Simulation summary

crystal	space group	functional	mean atomic volume [A^3/atom]	lab value
MgIn2SnP4	P-42m	r²SCAN+rVV10	25.1	-
Li3PO2S2	Pc	r²SCAN+rVV10	13.8	-
SrHgS₂	Pnnm	DFT (r2SCAN)	28.2	-
double perovskite barium indium niobate	-	hybrid DFT (HSE06)	14.2	-
HfZr₂S	P6̄m2	DFT (r2SCAN)	20.9	-
CsZnSb	P6₃/mmc	optB86b-vdW	35.9	-
ZnIn₂ZrS₅	P3m1	r²SCAN+rVV10	23.9	-
Y₃CdO	Pm3̄m	DFT (r2SCAN)	21.8	-
Gd₂UO₆	Immm	DFT (r2SCAN)	12.9	-
AcTh₂	P3̄m1	DFT (r2SCAN)	35.7	-
PbSb	Pm3̄m	DFT (r2SCAN)	29.4	-
TaNb2O3	P-62m	DFT (r2SCAN)	11.8	-
dicalcium plumbide	P6₃/mmc	r²SCAN+rVV10	30.4	-
gallium orthoniobate	C2/m	r²SCAN+rVV10	12.4	GaNbO4 (C2): volume = 12.59 Å³/atom (diffraction)
ZrOsAs	P-62m	DFT (r2SCAN)	16.5	-
Ba₃SnN	P6₃/mmc	r²SCAN+rVV10	33.7	-
Na₂Sn₂O₃	I2₁3	DFT (r2SCAN)	16.5	-
KPt₂Po₃	R3̄m	r²SCAN+rVV10	31.0	-
BaPd5	P6/mmm	DFT (r2SCAN)	19.3	-
Ti₂AlN MAX phase	-	r²SCAN+rVV10	13.0	-
Bi(C₂O₄)(OH)	Pnma	hybrid DFT (HSE06)	12.2	-
magnesium chloride hydroxide	R3m	DFT (r2SCAN)	12.8	-
KSnP	R3m	r²SCAN+rVV10	29.1	-
In5Ga3	I4/mcm	DFT (r2SCAN)	23.6	-
K₂MgMo₂O₈·2H₂O	P1̄	r²SCAN+rVV10	12.8	-
Pd2Cu2H	P4/mmm	DFT (r2SCAN)	11.2	-
NbWO5(ClO2)	P-1	r²SCAN+rVV10	13.8	-
Rb₂AgNbS₄	Fddd	r²SCAN+rVV10	28.9	volume = 29.60 Å³/atom (diffraction)
SbAsO₄	Pnma	DFT (r2SCAN)	15.4	SbAsO4 (P21/m): volume = 14.65 Å³/atom (diffraction)
rubidium hexafluoroantimonate	R3̄	DFT (r2SCAN)	16.1	-
MgGaGeN3	P21	hybrid DFT (HSE06)	11.6	-
antimony chloride oxide	Pnma	r²SCAN+rVV10	22.2	SbOCl (P21/c): volume = 22.66 Å³/atom (diffraction)